ordered Mg0.75Cd0.25, (111) slab, t ≈ 8 Å, outermost Cd atoms replaced with Ag / LDA (remark: doubtful) / density of states within about 0.2 eV of the Fermi level: 0.560 states/eV per atom
rhombohedral NiS(11-20), 18.8 Å thick film / r2SCAN / work function: 5.32 eV
tetragonal NiZn(110), 5.7 Å thick film / PET-OMat-S (machine-learned potential) / surface energy: 1.59 J/m2
ordered Sn0.5Ge0.25Si0.25 (R3m, No. 160), neutral Sn on the Ge site (Sn_{Ge}), 28-atom simulation cell, with respect to the elemental phases / PBEsol (remark: doubtful: it includes the strain energy of another functional's geometry) / formation energy: -0.02 eV
zinc-blende MgSe (F-43m, No. 216) / rSCAN / volume: 26.1 Å³/atom
Cu2Al3 (I4/mmm), (101) surface, 5.4 Å film / r2SCAN / density of states within about 0.2 eV of the Fermi level: 0.452 states/eV per atom
Ni2 Sc1 (Fd-3m, No. 227), neutral Sc on the Ni site (Sc_{Ni}), 24 atoms per supercell / PBEsol / mean outward shift of the defect site's first shell of neighbours: 0.034 Å / largest shift of a host atom: 0.131 Å
MnP-type FeP, Te atom occupying a P lattice site (Te_{P}), biaxial ε∥ = +4.5% on (001), doping level 1/16 / r2SCAN+rVV10 / density of states within about 0.4 eV of the Fermi level: 0.216 states/eV per atom / spin polarisation near the Fermi level: -3.08 % / net spin moment of the cell: 0.645 μB / largest spin moment on one atom: 1.349 μB
Ge2 N4 Si1 (Pm, No. 6), neutral N monovacancy (V_{N}) (site 6 of 8), 28-atom simulation cell, with respect to the elemental phases / PET-OMat-S (machine-learned potential) / formation energy: 2.34 eV
NaCl-type ScP / PW91 (remark: doubtful: it includes the strain energy of another functional's geometry) / formation energy: -1.54 eV/atom; vs experiment: formation enthalpy -343 kJ/mol (298 K, Knudsen effusion at 1767-2209 K)
Al3 Ga3 La2 Pd4 (P6/mmm, No. 191) / revTPSS (remark: doubtful: it includes the strain energy of another functional's geometry) / formation energy: -0.82 eV/atom
ordered W0.5Mo0.5Te2 (Cm, No. 8), atomically thin sheet, layer count 1 / PBE / ionization energy: 4.76 eV
L10 MnGa (P4/mmm), (110) surface, 15.3 Å film / PBEsol / net magnetic moment: 1.38 μB/atom
BaMgC2O6 (R-3m), (11-20) surface, 5.0 Å film / r2SCAN / mean distance to the nearest neighbour: 1.493 Å / distance between the film's outermost nuclei: 4.585 Å / shortest distance between two atoms: 1.250 Å
ordered Sr0.5Ca0.5(101) (P4/mmm, No. 123), 13.4 Å thick film / PBE / surface energy: 0.40 J/m2
defect stannite ZnGa2S4(101), 9.3 Å thick film / r2SCAN / surface energy: 0.63 J/m2